Computed values

orthorhombic ordered Zr0.5Ti0.5O2 (Pmc21) was studied in DFT (PBEsol), where its volume per atom equals 18.4 Å^3/atom.
Within HISS, cubic ordered Mg1.5Zn0.5Si (Pn-3m) is found to have a volume per atom of 20.1 Å^3/atom.
Within PET-OMAD-S (machine-learned potential), ZnIn2SnN4 (I-4) is found to have a modulus of rigidity (Hill average) of 56.55 GPa, a Young's modulus (Voigt–Reuss–Hill average) of 149.0 GPa, an elastic stiffness c11 of 180.2 GPa, an elastic stiffness c12 of 116.4 GPa, an elastic stiffness c13 of 113.7 GPa and an elastic stiffness c33 of 177.2 GPa.
Sc2In2AlN5 (R-3m) was studied in PET-OMat-S+D3(BJ) (machine-learned potential), where its volume per atom equals 11.2 Å^3/atom.
rhombohedral RbCd4P2As (R-3m) was studied in r2SCAN meta-GGA, where its calculated electronic band gap equals 0.27 eV.
Within DFT (PBEsol), CdS (P42/mnm) (-2.4% uniaxial strain along [110]) is found to have a volume per atom of 25.8 Å^3/atom. As measured, unstrained CdS (F-43m) has a volume of 24.81 Å³/atom (diffraction).
Within r2SCAN meta-GGA, monoclinic intermetallic NiSn (P21/m) (on the lattice of CuSn) is found to have a density of states within about 0.2 eV of the Fermi energy of 0.651 states/eV per atom and an average v_F of 5.448 10⁵ m/s.
Within SevenNet-l3i5 (machine-learned potential), tetragonal intermetallic Y3Ru2In (P4/mmm) is found to have an elastic stiffness c44 of 15.17 GPa, a ν_H of 0.390, a polycrystalline P-wave velocity of 3.787 km s⁻¹, a S-wave velocity of the polycrystalline material of 1.607 km s⁻¹ and a Debye temperature derived from elastic moduli of 191.3 K.